First-principles data

[PBEsol+D3(BJ)] InAlPSb [Pmm2, #25] (remark: without LO-TO splitting): top zone-centre optical mode = 390 cm⁻¹
[PBEsol] VN [Fm-3m]: ρ = 6.386 g/cm3, mean NN distance = 2.036 Å, lattice parameter along the a axis = 4.073 Å, ⟨d⟩ from the N site to its 6 NNs = 2.036 Å; vs experiment: density = 6.13 g/cm³ (298 K), a = 4.14 Å (cF8)
[GW (G₀W₀@PBE)] rock-salt barium selenide [Fm-3m, #225], under uniaxial strain of +2.4% in the [111] direction: computed band gap = 3.1 eV; vs experiment: unstrained BaSe (Fm-3m): band gap = 3.6 eV
[GW (G₀W₀@PBEsol)] Mg2AsI [R3m]: computed Eg (direct) = 1.614 eV
[PBEsol] tetragonal PbTiO3 [P4mm]: E_form = -2.4 eV atom⁻¹; vs experiment: formation enthalpy = -1198.7 kJ/mol (macedonite, 298.15 K)
[WC] L12 MnNi3 [Pm-3m, #221]: magnetic moment = 1.1 μB/atom; vs experiment: saturation moment per atom = 1.02 μB (Cu3Au type (L1_2))
[rev-vdW-DF2] AuInClBr [Amm2]: lattice parameter along the a axis = 3.564 Å, unit cell dimension b = 5.499 Å, c-axis lattice parameter = 10.20 Å, ρ = 7.094 g/cm3, mean NN distance = 2.512 Å
[PBE+D3(BJ)] TaNbW2S4Se4 [P-6m2], -0.8% biaxial strain in the (0001) plane: lowest zone-centre optic mode frequency (negative when imaginary) = 15.89 cm⁻¹
[PBEsol+D3] LuBi2O4Cl [P4/mmm, #123], -1.5% biaxial strain parallel to (001), zero out-of-plane strain: computed band gap = 1.2 eV
[PBEsol] Mn3PtO [P-4m2, #115], under uniaxial strain of +0.8% in the [110] direction: V/N = 12 Å^3/atom
[PBE] MoNb3O8 [Cm, #8], at 6 GPa: density of states within about 0.4 eV of the Fermi energy = 0.237 states/eV per atom
[PBE+D3(BJ)] Nb2W2SSe7 [P3m1]: density of states within about 0.4 eV of the Fermi energy = 0.386 states/eV per atom
[PBEsol] ordered Cd0.375Zn0.625S [P3m1, #156], under uniaxial strain of +3% in the [1-100] direction: V/N = 21 Å^3/atom
[PBE] ordered In0.5Al1.5O3 [R-3, #148] (remark: doubtful): hole effective mass (harmonic mean over directions) = 1.363 m_e
[PBE+D3(BJ)+SOC] RbKMg2F6 [P4/mmm, #123]: computed band gap = 7.3 eV
[rev-vdW-DF2] WTe2, sheet: ionization potential = 4.1 eV
[PBE] Li2NbBiO6 [R3, #146]: Debye characteristic temperature from elastic data = 274.2 K
[HSE06@PBE] caesium selenide (Cs2Se) [Fdd2, #43]: computed band gap = 2.7 eV
[PBE+D3(BJ)] SnPtSe4 [P-3m1]: density of states within about 0.2 eV of the Fermi energy = 0.168 states/eV per atom
[Stillinger-Weber (force field)] Hg4SeTe2S [P1, #1]: V/N = 30 Å^3/atom
[rigid-ion Morse (force field)] Ba2TiZrO6 [P4/mmm], at 6 GPa: V/N = 13 Å^3/atom
[r2SCAN] NiAs-type RhBi [P63/mmc]: V/N = 21 Å^3/atom; vs experiment: volume = 20.55 Å³/atom (diffraction)
[PBE] zinc metastannate (ZnSnO3) [R32, #155]: CBM effective mass = 0.17 m_e
[GFN1-xTB (tight binding)] wurtzite boron nitride, +3% biaxial strain parallel to (0001), zero out-of-plane strain: computed band gap = 8.9 eV; vs experiment: unstrained BN (hexagonal (h-BN), P63/mmc): band gap = 5.8 eV (reflection)